{"formula": "ordered In0.5Ga0.5As0.5Sb0.5", "sg": "R3m", "case": "(11-20) surface plane, 6.6 Å film", "xc": "DFT (PBEsol)", "electron affinity [eV]": 4.40}
{"formula": "Nb2CAs MAX phase", "case": "P on the As site, 1 in 8", "xc": "r2SCAN meta-GGA", "ΔE_sub [eV]": -0.45}
{"formula": "tetragonal CrB", "sg": "I41/amd", "case": "(110) surface, 6.1 Å film", "xc": "r2SCAN meta-GGA", "workfunction [eV]": 5.06, "expt.": "CrB (Cmcm): work function = 3.03 eV (298 K)"}
{"formula": "rhombohedral bismuth triiodide", "sg": "R-3", "case": "2D form, 1 layer", "xc": "revTPSS", "ionization potential [eV]": 6.60, "expt.": "BiI3 (R-3): ionisation energy = 6.3 eV (film, ultraviolet photoelectron spectroscopy)"}